Simulation summary

According to r²SCAN+rVV10, orthorhombic SrAg$_2$GeSe$_4$ in #23 has a V/N of 25.1 Å3/atom.
At the r²SCAN+U level, orthorhombic MgAlCrO$_4$ in #74 shows a V/N of 9.9 Å3/atom.
According to r2SCAN meta-GGA, monoclinic InAlTe$_3$ in #9 has a V/N of 35.3 Å3/atom.
In the lab, La2NiO4 (Cmce) shows a volume of 13.47 Å³/atom (diffraction). According to r²SCAN+U, orthorhombic La$_2$NiO$_4$ in #71 has a V/N of 14.5 Å3/atom.
According to r²SCAN+rVV10, hexagonal lutetium(III) chloride in #176 has a V/N of 24.1 Å3/atom.
At the r²SCAN+rVV10 level, rhombohedral RbRhTe$_2$ in #166 shows a V/N of 28.9 Å3/atom.
When MgS (Fm-3m) is measured, the volume is 17.61 Å³/atom (diffraction). According to r2SCAN meta-GGA, rhombohedral magnesium sulphide in #160 has a V/N of 22.7 Å3/atom.
At the r2SCAN meta-GGA level, trigonal SrMg$_2$As$_2$ in #164 shows a V/N of 25.0 Å3/atom.
According to r2SCAN meta-GGA, Ca4N2S in Fd-3m has a V/N of 21.5 Å3/atom.
At the r²SCAN+rVV10 level, orthorhombic KBaGeP$_2$ in #69 shows a V/N of 30.0 Å3/atom.
According to r2SCAN meta-GGA, monoclinic Cs$_2$VSbO$_6$ in #11 has a V/N of 19.3 Å3/atom.
At the r²SCAN+rVV10 level, rhombohedral Ba$_5$CaC$_{12}$O$_{12}$N$_{12}$ in #155 shows a V/N of 12.9 Å3/atom.
According to r2SCAN meta-GGA, hexagonal Li$_4$O(O$_2$) in #187 has a V/N of 8.0 Å3/atom.
According to r2SCAN meta-GGA, orthorhombic SrTl$_2$Sn$_3$ in #65 has a V/N of 29.6 Å3/atom.
At the r²SCAN+rVV10 level, RbBiTi2O6 in P4/mmm shows a V/N of 15.2 Å3/atom.
According to r2SCAN meta-GGA, hexagonal LiAuAl in #194 has a V/N of 15.7 Å3/atom.